First-principles data

formula, symmetry, system, theory, remark, result, expt.
SiHfO4, Cmmm, -, PET-MAD-S 1.6 (machine-learned potential), -, mean atomic volume 10.1 A^3/atom, SiHfO4 (I41/amd): volume 10.73 Å³/atom (diffraction)
MgZnO2, R-3m, -0.75% [0001] uniaxial strain, HSE06@PBE, -, computed minimum direct band gap 4.901 eV, "MgZnO2 (alloy, P63mc): band gap 4.5 eV (film)"
Ga2YB3As6, P3m1, on the lattice of Ga2InB3As6, rev-vdW-DF2, -, average nearest-neighbor distance 2.289 Å; ⟨d⟩ from the Y site to its 6 NNs 2.896 Å, -
dinickel orthosilicate spinel, -, -, GGA-PBEsol, -, mean atomic volume 9.2 A^3/atom, "volume 9.30 Å³/atom (296 K, diffraction)"
InBN2, R32, -, LDA, -, mean atomic volume 12.2 A^3/atom, -
Cs2TaNbO6, P4/mmm, -, LDA, doubtful, hole effective mass mh* harmonically averaged over directions 0.548 m0, -
Mo2Se3Te, P3m1, under biaxial strain of +1% in the (0001) plane, r²SCAN, -, hole effective mass mh* harmonically averaged over directions 0.965 m0, -
InGa2P3, Imm2, -, GGA-PBE, -, computed energy band gap 1.03 eV, -
W2Mo2S5Se3, -, "sheet, +2.4% uniaxial strain in its plane, at right angles to a shortest lattice vector", MS2, doubtful, valence band maximum below the vacuum level 5.44 eV, -
Au4C3, R-3m, -, PET-MAD-S 1.6 (machine-learned potential), doubtful: it relaxed to a cell whose proportions differ from the given one's by over 8%, mean atomic volume 15.5 A^3/atom, -
RhPtPb4, I422, +6.75% shear strain between [001] and [110], GGA-PBE, -, density of states N(E) averaged over approximately EF ± 0.2 eV 0.586 states/eV per atom; energy difference ΔE with respect to the unstrained lattice 5.834 meV per atom; shear stress τ 1.208 GPa, -
W2SSe3, -, "2D slab, in-plane uniaxial ε = +1.6%, ⊥ shortest lattice translation, other dimensions kept constant", GGA-PBEsol, -, me* 0.35 m0, -
Ba2PSbTe6, Fm-3m, -, MACE-MPA-0 (machine-learned potential), -, E_form -0.52 eV/atom, -
Ni6Al2BiSb, Pmm2, -, r²SCAN, -, E_form -0.08 eV/atom, -
In2Ga3Al3N8, Pm, -, r²SCAN, -, hole effective mass mh* harmonically averaged over directions 0.665 m0, -
Fe5Pt3Ni2, P4/mmm, -, EAM (force field), -, single-crystal elastic constant C44 99.53 GPa; Poisson's ratio (Hill) 0.380; longitudinal sound speed in the polycrystalline material 4.251 km/s; S-wave velocity of the polycrystalline material 1.868 km/s; Debye temperature from elastic constants 273.1 K, -